Computed values

Crystal; Symmetry; Case; Method; Remark; Result; observed
monoclinic InGa6P4As3; Cm; neutral V_As center (site 3 of 3), 42-atom supercell; DFT (r2SCAN); doubtful; "net spin moment of the cell 1 μB; largest spin moment on one atom 0.112 μB"; -
tetragonal ordered ZnTe0.75Se0.25; I4mm; -; r2SCAN+rVV10; -; formation energy -0.45 eV/atom; -
rock-salt SrSe; Fm-3m; -; PBEsol+D3; -; volume 29.4 Å³/atom; volume 30.23 Å³/atom (diffraction)
monoclinic Sc5S2(100) surface; C2/c; slab thickness = 14.5 Å; SevenNet-0 (machine-learned potential); -; surface energy 1.11 J/m2; -